Calculations on the (021) face of CuZrHfSi₄ (Cmcm) with r2SCAN yield a surface energy per unit area of 1.84 J m⁻².
Experimentally, VO2 (C2/m) has a volume of 11.42 Å³/atom (diffraction). Calculations on vanadium dioxide(B) (C2/m) with HSE06 yield a cell volume per atom of 11.3 Å³/atom.
Calculations on AgAsTeO6 (P-31c) with r2SCAN yield a crystal density of 5.82 g/cm^3, an energy relative to competing phases of -27 meV atom⁻¹ and a cohesive energy of 3.77 eV/atom.
With r2SCAN, we obtain for Cu₂PdHf (Pmmn) a cell volume per atom of 14.6 Å³/atom.
Calculations on NbHf₃Ca₂₄O₃₂ (P4/mmm) with r2SCAN (remark: the magnetic order is undecided) yield a magnetic moment per atom of 0.02 μB per atom.
With r2SCAN+rVV10, we obtain for Ni2In9 (P6/mmm) a bulk elastic modulus of 55 GPa.
Calculations on Zr3TiSn4O12 (Pm) with derived from HSE06, and from the study of self-trapping (r2SCAN, with the carrier's self-interaction removed), with any spin-orbit correction yield a calculated energy gap, corrected for any spin-orbit coupling, minus the depth of the self-trapped electron state below the CBM of 1.94 eV.
Calculations on AuNa₃O (Pm-3m) with r2SCAN (remark: with spin-orbit coupling) yield an energy relative to competing phases of 62 meV atom⁻¹.
With r2SCAN, we obtain for Ni2CrSe4 (Imma) (remark: with most of the surface rearranged) a particle elongation (Gibbs–Wulff construction) of 1.2, a Wulff shape flatness of 1.17, a surface area fraction of the dominant form on the equilibrium crystal shape of 42 %, an average surface energy γ_avg of the Wulff particle of 0.524 J m⁻², a formation energy at a particle size of 5 nm of -0.425 eV/atom and a Wulff shape sphericity Ψ of 0.88.
Calculations on Ni₁₂Sr₂As₇ (P-6) with r2SCAN yield a formation energy from the elements of -0.45 eV/atom.
With HSE06, we obtain for In24WAs7Te24 (Cm) a calculated minimum direct band gap of 0.56 eV.
Calculations on GaZn₃Sr (I-4m2) with r2SCAN yield a bulk elastic modulus of 57 GPa.
Calculations on the (001) face of BiAsS₃ (Pnma) with r2SCAN yield a surface energy per unit area of 0.21 J m⁻².
With r2SCAN, we obtain for La3Pd4P4 (Immm) a shear modulus of elasticity of 58 GPa and a Young's modulus of 149 GPa.
Calculations on ordered ZnSe₀.₇₅S₀.₂₅ (P-43m) with evGW0 from r2SCAN yield a minimum direct band gap (evGW0) of 3.05 eV.
With an estimate of Ce³⁺'s light (r2SCAN+U ΔSCF and a learned potential's force constants), we obtain for Al₆La₄O₁₅ (C2/c) an estimated Ce³⁺ Stokes shift of 0.29 eV and an estimated PL linewidth of each Ce(III) doublet component at T = 300 K of 218 meV.
Calculations on aluminum monosulfide (P6₃/mmc) (orbitals: Al S) with r2SCAN+D3 yield an exfoliation energy of 16.0 meV/Å^2, a proportion of aluminum s states at the top of the valence band of a free-standing single layer of 10 %, a monolayer VBM Al(p) fraction of 25 %, a proportion of sulfur s states at the top of the valence band of a free-standing single layer of 0.00 %, a monolayer VBM S(p) fraction of 62 % and a proportion of aluminum s states at the bottom of the conduction band of a free-standing single layer of 5 %.
Calculations on a neutral O vacancy in SrTi2Nb2O6 (P4/mmm) with r2SCAN yield a vacancy-induced Δμ_tot of 1.01 μB.
When Mo4O11 (Pna21) is measured, the volume is 15.03 Å³/atom (diffraction). With r2SCAN+U, we obtain for Mo₄O₁₁ (Pc) a cell volume per atom of 15.4 Å³/atom.
Calculations on ZnTb₄Se₃ (I4/mmm) with r2SCAN yield a cell volume per atom of 24.3 Å³/atom.
Calculations on the (110) face of Al₅Fe (I4/mcm) with r2SCAN yield a surface energy per unit area of 1.25 J m⁻².
Calculations on the (100) face of Zr₃Y₂Si₄ (P2₁/c) with r2SCAN+rVV10 yield a surface energy per unit area of 1.70 J m⁻².
Calculations on the (0001) face of La₅Ge₃N (P6₃/mcm) with r2SCAN+rVV10 yield a surface energy per unit area of 1.10 J m⁻².
With r2SCANh, we obtain for BiAg₃Se₄ (P2₁/c) a formation energy from the elements of -0.20 eV/atom.